Computed values

When ScBe2 [P6/mmm] is calculated with DFT-r2SCAN, the volumetric mass density is 2.53 g/cc, the E_coh is 3.93 eV per atom and the total density of states (TDOS) at EF is 0.479 per eV per atom.

When GdSI [Pmmn] is calculated with r²SCAN+rVV10, at 300 K with vibrations, the phonon-corrected volume V at 300 K from the r2SCAN meta-GGA is 35.62 Å³ per atom.

When FrLiAl4Sb2Te4 [I-4m2] is calculated with r²SCAN+D4, the V/N is 32 Å³ per atom.

We ran r²SCAN+U, scaled to measurement on LiMg2ZnInO5 [Cm] and found that its photoluminescence (PL) emission energy of divalent manganese from r2SCAN with a Hubbard U correction is 1.73 eV.

When ScRh2Sb [I4/mmm] is calculated with DFT-r2SCAN, the V/N is 16 Å³ per atom.

We ran DFT-r2SCAN on Mg3Ga2P4 [R-3m] and found that its V/N is 20 Å³ per atom.

We ran DFT-HSE06 on Pd₃Cs₂Se₄ [Fmmm] and found that its computed lowest direct bandgap is 2.14 eV and its computed band gap in the presence of spin-orbit coupling is 1.83 eV.

When the (101) surface of AgInGeS4 [I-4] is calculated with DFT-r2SCAN, the surface energy is 0.5 J/m².

We ran DFT-r2SCAN on Nb₃NdO₉(010) [Pna2₁] and found that its surface energy is 0.9 J/m².

When K₃PO₄ [Pnma] is calculated with DFT-r2SCAN, the heat of formation is -2.4 eV per atom. Experiment gives it a formation enthalpy of -1950.2 kJ/mol (298.15 K).

When ZrHf₂O₆ [P2₁/c] is calculated with DFT-HSE06, the heat of formation is -3.6 eV per atom.

We ran DFT-r2SCAN on ordered Ba₀.₅Sr₀.₅As [P6̄2m] and found that its computed lowest direct bandgap is 0.89 eV.

When Mn₄N₃ [I4/mmm] is calculated with DFT-r2SCAN, the bulk modulus B is 140 GPa.

When SnPbZr₃C₂ [P2/m] is calculated with DFT-r2SCAN, the volumetric mass density is 8.16 g/cc, the E_coh is 6.19 eV per atom and the total density of states (TDOS) at EF is 0.283 per eV per atom.

When Ir₃Os₅Ta₂₄ [Im3̄] is calculated with DFT-r2SCAN, the computed band-gap energy is 0.0 eV.

When ordered Hf₀.₂₅Zr₀.₇₅SnO₃ [P1] is calculated with HSEsol, the computed band-gap energy is 2.7 eV.

We ran G0W0 from r²SCAN (with r²SCAN's spin-orbit coupling added) on Tl(SO4)F [C2/c] and found that its computed direct bandgap Eg,dir (G0W0 with SOC) is 4.56 eV and its smallest vertical gap minus band gap by single-shot GW including spin-orbit effects is 0.00 eV.

When Ba2RhPd [P-3m1] is calculated with DFT-r2SCAN, the bulk modulus B is 45 GPa.

When a neutral O vacancy in Pb3HgRu4O14 [R-3m] is calculated with DFT-PBEsol, the vacancy-induced change in total magnetic moment is 0.00 μB.

When monoclinic ZrO₂ [P2₁/c] is calculated with DFT-r2SCAN, the V/N is 12 Å³ per atom. In the lab, it shows a volume of 11.74 Å³/atom (diffraction).

When wurtz-stannite CdLi₂GeO₄ is calculated with DFT-r2SCAN, the heat of formation is -1.9 eV per atom.

We ran DFT-r2SCAN on Ru₄WSc₂Lu(112) [I4/mmm] and found that its surface energy is 2.3 J/m².

We ran DFT-r2SCAN on RuZn₅Mg₁₀F₃₂ [Pmmm] and found that its magnetic moment is 0.0 μB per atom.

We ran DFT-r2SCAN on CeGeO4 [I41/amd] and found that its heat of formation is -2.7 eV per atom.